Computed values

NaCl-type NaBr
functional: LDA
mean atomic volume: 24.3 Å3/atom
lab value: volume = 26.65 Å³/atom (305 K, diffraction)

MnTa2O6 (C2/m)
functional: r2SCAN
highest spin moment of any atom: 4.353 Bohr magnetons

RhAl3 (Cmcm)
functional: PBEsol
K0: 138 GPa

CsKAuP (P2_1/m), at 2 GPa
functional: PBEsol
remark: doubtful
direction-averaged optical dielectric constant: 7.984
static refractive index n(0) averaged over directions: 2.825

In2SiS (I-42d)
functional: mBEEF
computed band-gap energy: 1.03 eV

CaCu2P2 (P-3m1)
functional: r2SCAN
mean atomic volume: 17.3 Å3/atom

HfSiC2 (P3m1), -1% uniaxial strain along [0001]
functional: PET-OMAD-S+D3(BJ) (machine-learned potential)
mean atomic volume: 12.7 Å3/atom

Sr2IrRuFe2Sn4 (C222)
functional: r2SCAN
remark: doubtful
formation energy: -0.21 eV per atom

PdIn2 (I4/mcm)
functional: HSE12s
computed band-gap energy: 0.00 eV

KGeSb (P6_3mc)
functional: r2SCAN
formation energy: -0.34 eV per atom

GaSc2Al2N5 (C2)
functional: LDA
remark: doubtful: it includes the strain energy of another functional's geometry
ΔE_mix vs. I-4 GaAl4N5 and I-4 GaSc4N5: 43.42 meV atom⁻¹

LaMg2Cu2 (I4/mmm)
functional: MS2
remark: doubtful: it includes the strain energy of another functional's geometry
formation energy: -0.11 eV per atom

Ti4GaSn (P-6m2), -4.5% biaxial strain in the (11-20) plane
functional: r2SCAN
a-axis length: 4.503 angstrom
c-axis length: 5.302 angstrom
volumetric mass density: 6.540 g cm⁻³
mean nearest-neighbour distance: 2.604 angstrom
shortest Ga nearest-neighbour distance: 2.593 angstrom
longest center-to-vertex distance in the Ga coordination polyhedron: 3.011 angstrom

N2SeS2O2 (C2/c), at 1.5 GPa
functional: PET-OMat-S+D3(BJ) (machine-learned potential)
remark: without LO-TO splitting
highest Γ-point phonon frequency: 1115 cm^-1

LaCuZn2 (R3m)
functional: PBEsol
mean atomic volume: 19.5 Å3/atom

WTiSi4 (P4/nmm)
functional: PET-OMat-S (machine-learned potential)
lowest optical phonon frequency at Γ (imaginary shown as negative): 92.48 cm^-1